Simulation summary

Cu₅O₂(AsO₄)₂ (P-1) by Boltzmann equation in r2SCAN+U => relative contribution of phonon coherences to the lattice thermal conductivity at 300 K (BTE, r2SCAN+U) 18.00 %, mean fractional linewidth ⟨Γ/ω⟩ at T = 300 K from the r2SCAN+U phonon Boltzmann equation 4.00 %
YIn (Cmcm) by r2SCAN meta-GGA (remark: the magnetic order is undecided) => highest magnetic moment on any atom 0.08 μ_B, saturation magnetisation μ_0M_s 0.04 T, spin polarization ratio at the Fermi energy (absolute value) 34 %, magnetic energy difference ΔE = E_other − E_FM (lowest-energy other order) 4 meV per magnetic atom
ZrPd₇ (P4/mmm) by r2SCAN meta-GGA => shear modulus μ 59 GPa, Young's modulus 160 GPa
Nb₅Bi (Cmmm) by r2SCAN meta-GGA => CIELAB a* − b* -1.4
HfOsSi (Ima2) by r2SCAN meta-GGA => hyperbolic bandwidth 0.14 eV, C*_ab 4, L* 74.8, a* (+ red, − green) 1, b* -4, minimum plasma energy over polarizations 1.60 eV
ordered inverse spinel Zn₂SnO₄ (P4₁22), temperature: 600, carriers: holes, doping: 19 by strained cells' stresses (r2SCAN+rVV10) => AMSET input longitudinal modulus 255 GPa
ordered Cd₀.₈Zn₀.₂Te (R3m) by strained cells' levels (r2SCAN, without spin-orbit coupling) => hole deformation potential 2.1 eV
HgSnS₃ (P2₁/m) by Boltzmann equation in r2SCAN+rVV10 => r2SCAN BTE coherent share of κ_lat at 300 K 9.93 %, r2SCAN average phonon linewidth-to-frequency ratio at 300 K 3.6 %
Sc₈C₃N (R-3m) by r2SCAN meta-GGA => compression modulus 94 GPa
AgZn₂AlO₄ (I-42m) by r2SCAN meta-GGA => formation enthalpy -1.81 eV per atom
Ca₂Ga₃Ge (P3m1) by r2SCAN, from the optical spectrum => Drude plasma energy ħω_p 3.15 eV
Ca₂Zn₃Al₆ (P-62m), (10-10)-oriented surface by r2SCAN meta-GGA => work function 3.83 eV
columbite-type CdV₂O₆ by perturbation theory (r2SCAN) => high-frequency dielectric constant used as input to AMSET 6.0
CdInSbTe (Pmn21) by HSE06 hybrid DFT => calculated band gap 0.86 eV
ordered Mg₀.₄Cd₀.₆Se (Cmc2₁), temperature: 300 by r2SCAN+rVV10 => lattice thermal conductivity along the c axis at 300 K (BTE, r2SCAN) 3.89 W/m·K
titanite-type CaAlTaO₅ by HSE06 hybrid DFT => volume 12.7 A^3/atom; vs experiment: CaAlTaO5 (P21/c): volume = 12.47 Å³/atom (170 K, diffraction)